hybrid DFT (HSE06) run on GdPrRb2O4 in P-3m1 (remark: 4f levels left out) finished: theoretical bandgap = 4.88 eV
DFT (r2SCAN) run on In2Au5Cu in Pbam finished: unscreened Drude ħω_p = 7.17 eV, lowest principal unscreened plasma frequency = 6.88 eV, −Re(ε)/Im(ε) at a wavelength of 633 nm = 1.2, solar absorptance of an opaque sample = 22 %, fraction of daylight transmitted by a 10-nm-thick film = 29 %, width of the energy range where the principal components of Re ε differ in sign = 0.00 eV
DFT (r2SCAN) run on Ho2O2Se in P-3m1 finished: volume = 16.9 Å³/atom; vs experiment: volume = 16.98 Å³/atom (diffraction)
r2SCAN+U run on InAu2NiO6 in C2/c finished: m_h* along b = 0.83 m_e, hole effective mass at 10° from the a axis = 9.5 m_e, hole effective mass at 10° from the c* axis = 26 m_e